Calculated properties

G0W0 from HSE06 run on rhombohedral In₃As₄Br₉ (space group No. 160), start: HSE06 finished: smallest direct quasiparticle gap from G0W0 on top of HSE06 = 2.56 eV, difference between the lowest direct and fundamental band gaps (E_dir − E_g) from G₀W₀ on top of HSE06 = 0.00 eV
r²SCAN run on Co4Ni8Zn3Ga (space group P4/mmm) finished: E_f = -0.11 eV atom⁻¹
r²SCAN run on tetragonal W₄B (space group No. 119) finished: D_calc = 18.10 g/cm3, E_hull (compound itself excluded from the hull) = 13 meV per atom, E_coh = 7.76 eV atom⁻¹, D(E_F) = 0.35 per eV per atom
r²SCAN run on trigonal TlBa₂Hf₂TaO₉ (space group No. 164) finished: E_f = -3.26 eV atom⁻¹
r²SCAN run on Hf2Mn3Si (space group P63/mmc) (remark: the magnetic order is undecided) finished: net magnetic moment μ = 0.24 μ_B/atom
r²SCAN+D4 run on rhombohedral Bi2Se3 (space group R-3m) finished: bulk modulus B_0 = 31 GPa; vs lab value: bulk modulus 32.9 GPa (powder, equation-of-state fit)
r²SCAN run on trigonal Pt₄Au₅P (space group No. 164) finished: volume = 16.3 Å3/atom
r²SCAN+rVV10 run on monoclinic MnFeSe₂I (space group No. 12) finished: E_f = -0.57 eV atom⁻¹
r²SCAN run on hexagonal Sc₃Rh₃P₂S (space group No. 189) finished: volume = 15.2 Å3/atom
r²SCAN run on orthorhombic Li₂MnN₂ (space group No. 72) finished: volume = 10.0 Å3/atom
DD-r²SCANH with spin-orbit coupling run on BiGaO3 (space group Pcca) finished: computed electronic band gap = 3.61 eV
r²SCAN run on tetragonal Nb₃Al (space group No. 123) finished: D_calc = 7.27 g/cm3, E_hull (compound itself excluded from the hull) = 64 meV per atom, E_coh = 5.92 eV atom⁻¹, D(E_F) = 0.61 per eV per atom; vs lab value: Nb3Al (A15, Pm-3n): density 7.3 g/cm³
r²SCAN+rVV10 run on monoclinic NiSn₂Te₃ (space group No. 8) finished: computed electronic band gap = 0.00 eV
r²SCAN+rVV10 run on monoclinic Au₅Se₂ (space group No. 11), spin-restricted finished: D_calc = 13.04 g/cm3, E_coh = 3.48 eV atom⁻¹, D(E_F) = 0.196 per eV per atom
r²SCAN+rVV10 run on monoclinic Co₃In₂P₄ (space group No. 11) finished: E_f = -0.30 eV atom⁻¹
r²SCAN+rVV10 run on monoclinic Ga₃SbSeS₂ (space group No. 8) finished: net magnetic moment μ = 0.00 μ_B/atom